When Si2 Sn1 (space group Imma, orthorhombic) (-1.5% biaxial strain in the (001) plane) is calculated with r²SCAN, the cell parameter a is 3.995 Å, the unit cell dimension b is 12.16 Å, the cell length c is 5.897 Å, the density is 4.056 g cm⁻³, the ⟨dNN⟩ is 2.424 Å and the shortest bond length from Sn to its first coordination sphere is 2.580 Å.
When Cu2 Sn1 Te3 (space group Imm2, orthorhombic) is calculated with r²SCAN, the cell parameter a is 4.362 Å, the unit cell dimension b is 12.98 Å, the cell length c is 6.081 Å, the density is 6.060 g cm⁻³, the ⟨dNN⟩ is 2.610 Å and the shortest bond length from Cu to its first coordination sphere is 2.571 Å. As measured, Cu2 Sn1 Te3 (Imm2) has a = 4.274, b = 12.833 Å (powder XRD, on the paper's own axes). As measured, Cu2 Sn1 Te3 (cubic, F-43m) has a density of 6.29 g/cm³ (X-ray density, X-ray diffraction).
We ran r²SCAN on Mg1 Pd3 Sc2 (space group P4/mmm, tetragonal) (+2.4% uniaxial strain along [110]) and found that its cell parameter a is 3.308 Å, its cell length c is 9.522 Å, its density is 6.909 g cm⁻³, its ⟨dNN⟩ is 2.792 Å, its shortest bond length from Mg to its first coordination sphere is 2.781 Å and its distance from Mg to its farthest first-shell neighbor is 3.308 Å.
We ran r²SCAN on Mo1 Ni2 Si3 (space group R3m, rhombohedral) and found that its cell parameter a is 3.745 Å, its cell length c is 20.18 Å, its density is 6.047 g cm⁻³, its ⟨dNN⟩ is 2.320 Å and its mean separation ⟨d⟩ between molybdenum and its 10 closest neighbors is 2.622 Å.
When Ni2 Pt1 W1 (space group I-4m2, tetragonal) is calculated with r²SCAN, the cell parameter a is 3.653 Å, the cell length c is 7.703 Å, the density is 16.03 g cm⁻³ and the ⟨dNN⟩ is 2.583 Å.
We ran r²SCAN on TaMo4 (space group R-3m) and found that its cell parameter a is 4.494 Å, its cell length c is 13.75 Å, its density is 11.70 g cm⁻³ and its ⟨dNN⟩ is 2.729 Å.
We ran r²SCAN on Ni5 Sb1 (space group Cmmm, orthorhombic) and found that its cell parameter a is 3.676 Å, its unit cell dimension b is 10.57 Å, its cell length c is 3.648 Å, its density is 9.726 g cm⁻³, its ⟨dNN⟩ is 2.496 Å and its mean separation ⟨d⟩ between antimony and its 12 closest neighbors is 2.585 Å.
We ran r²SCAN on In3 Pd2 (space group P-3m1, trigonal) (-1% uniaxial strain along [11-20]) (remark: doubtful: the k-mesh, or the interpolation on it, may be too coarse) and found that its cell parameter a is 4.552 Å and its cell length c is 5.587 Å. As measured, unstrained In3 Pd2 (D5_13, P-3m1) has a = 4.535, c = 5.512 Å.